In2GaTe2Se (space group I4mm), neutral Te vacancy (V_{Te}) (next to 1 Ga and 5 In), 30-atom supercell, elemental reference states; DFT-HSE06 (remark: doubtful: it includes the strain energy of another functional's geometry); defect formation enthalpy ΔH_f 0.88 eV
ordered Hf0.6Zr0.4S0.8Se1.2, isolated sheet; DFT-PBEsol; electron affinity χ 5.19 eV
UPdSn (space group P63/mmc), (10-10) face, film 8.5 angstroms in thickness; PBEsol+D3(BJ) (remark: doubtful: it includes the strain energy of another functional's geometry); E_surf 2.14 J/m²
anti-CdI2-type Ti2O (space group P-3m1), N-for-O substitution (N_{O}), 1 of 9 replaced; DFT-r2SCAN; substitution energy 1.52 eV
monoclinic As2Se3 (space group P21/c), Co substituting for As (site 1 of 2), 1 in 16; r2SCAN+D3(BJ); unit-cell edge length a 4.266 Å; lattice parameter b 9.954 Å; lattice parameter c 12.78 Å; average distance from the dopant site to its 3 nearest neighbors 2.287 Å; per-atom volume change ΔV/V_0 -2.088 %
Sc4TiN5 (space group I4/mmm), (110) face, film 6.6 angstroms in thickness; DFT-r2SCAN; electronic DOS in a window of about ±0.2 eV centered on the Fermi energy 0.167 states/eV per atom
Hf2FeCu (space group P4/mmm), (110) face, film 8.8 angstroms in thickness; DFT-PBEsol; workfunction 4.10 eV
Sc3PdAl3Si2 (space group P-62m), (10-10) face, film 22.8 angstroms in thickness; DFT-r2SCAN; E_surf 1.42 J/m²
LaPdAs (space group P63/mmc), Zn substituting for As, 1 in 8; DFT-r2SCAN (remark: doubtful: the average over energy may be far from the value at the Fermi level itself, and can even change the other way); electronic DOS in a window of about ±0.4 eV centered on the Fermi energy 0.345 states/eV per atom
AgGa2AsSe2 (space group I-4m2), (100) face, film 8.0 angstroms in thickness; WC; calculated band gap 0.00 eV
B2 CoAl (space group Pm-3m); MS1; electronic DOS in a window of about ±0.4 eV centered on the Fermi energy 0.444 states/eV per atom
ceria (CeO2), (111) face, film 9.3 angstroms in thickness; optB88-vdW; VBM depth below vacuum 6.44 eV [experimental value: CeO2 (Fm-3m): ionisation energy 7.7 eV (film, (111) face, photoelectron spectroscopy)]